Within AMSET without the carriers' screening of phonons (r²SCAN's bands fitted to HSE06's, with spin-orbit coupling), rhombohedral Bi₂TeS₂ (space group R3̄m) is found to have a p-type Seebeck coefficient S (10¹⁹ cm⁻³, 600 K, AMSET) of 454 uV/K, a 1/τ_POP (holes, pure crystal, 600 K) of 238.6 per ps, a ratio of POP to total scattering rate for holes in the pristine crystal at T = 600 K of 85 % and a σ (p = 10¹⁹ cm⁻³, 600 K, AMSET) of 15 S/cm. Within r²SCAN, Cu2CdSiS4 (space group I-42m) (temperature: 300) is found to have a lattice thermal conductivity along [001] at 300 K obtained by solving the BTE with r2SCAN force constants of 3.39 W/(m·K). Within PBEsol, tetragonal Hf₄TiN₄ (space group I4/m) is found to have a cell volume per atom of 12.2 Å³/atom. YInO3 (space group P63cm) was studied in r²SCAN, where its a-axis lattice thermal conductivity at 300 K (r2SCAN, phonon BTE) equals 12.12 W/(m·K), its κph(300 K) parallel to b from the Peierls–Boltzmann equation at the r²SCAN level equals 12.12 W/(m·K), its lattice thermal conductivity along [001] at 300 K obtained by solving the BTE with r2SCAN force constants equals 13.32 W/(m·K), its mean free path above which phonons carry half of the heat at 300 K (Boltzmann transport, r²SCAN) equals 104.9 nm, its directionally averaged lattice thermal conductivity κl at 300 K for a monoisotopic composition (Peierls–Boltzmann equation, r2SCAN) equals 12.63 W/(m·K) and its fractional four-phonon contribution to the inverse lifetime of heat-carrying phonons at 300 K from Boltzmann transport theory at the r2SCAN level equals 3.0 %. a (101̄1)-oriented rhombohedral Rb₄CdBr₆ surface (space group R3̄c) was studied in r²SCAN, where its γ_surf equals 0.20 J m⁻². Within r²SCAN, monoclinic KSbP₂S₆ (space group P2₁) is found to have a ΔHf of -0.58 eV/atom. monoclinic Bi₃SeS₃ (space group P2₁/m) was studied in r²SCAN+rVV10, where its bulk modulus B0 equals 44 GPa. Within r²SCAN+rVV10, a (011̄1)-oriented trigonal MgZn₂As₂ surface (space group P3̄m1) is found to have a γ_surf of 0.81 J m⁻². Within r²SCAN+DMFT at 600 K with no U on the anions, orthorhombic NiB₄O₇ (space group Cmcm) is found to have an α_sol (200 nm film, DMFT) of 0.0 %, an optical absorption coefficient α at λ = 633 nm (DMFT) of 0.0 per μm, a reflectance at a wavelength of 633 nm from dynamical mean-field theory of 8 % and an energy gap of the paramagnetic state in the DFT+DMFT calculation of optical properties of 5.3 eV. Within HSE06, orthorhombic Pb₂ZrS₄ (space group Pbam) is found to have a calculated bandgap of 1.55 eV. Within r²SCAN, rhombohedral Cr₃Se₈ (space group R3̄) is found to have a cell volume per atom of 20.9 Å³/atom. tetragonal Tl₂CdGeTe₄ (space group I4̄2m) was studied in HSE06 with spin-orbit coupling where it matters, at 300 K, where its HSE06 electron DOS mass equals 0.65 m_0. monoclinic Ag₂InGaTe₂Se₂ (space group C2) was studied in Boltzmann equation in r²SCAN+rVV10, where its wave-like tunneling fraction of the lattice thermal conductivity at 300 K from the Boltzmann transport equation with r2SCAN equals 19.36 %, its ratio of the largest to the smallest principal lattice thermal conductivity at 300 K in r2SCAN with van der Waals interactions equals 1.4, its lowest directional κL at 300 K (r2SCAN+vdW) equals 0.48 W/(m·K), its r2SCAN+vdW average phonon linewidth-to-frequency ratio at 300 K equals 6.5 % and its isotropic average of the lattice thermal conductivity tensor at 300 K (Boltzmann transport, r2SCAN meta-GGA) equals 0.57 W/(m·K). Within r²SCAN+U, monoclinic MoO(PO₄) (space group Cc) is found to have a cell volume per atom of 12.4 Å³/atom. When it is measured, the volume is 12.23 Å³/atom (300 K, diffraction). Within r²SCAN, CaPbZr2O6 (space group P1) is found to have a shear modulus μ of 69 GPa and an elastic modulus of 179 GPa. Sr3P4 (space group Fdd2) was studied in HSE06, where its calculated minimum direct band gap equals 1.75 eV, its calculated electronic band gap Eg with SOC included equals 1.55 eV, its mass per unit volume equals 3.53 g/cm3 and its signed distance to the hull of all other phases (positive above) equals -5 meV/atom.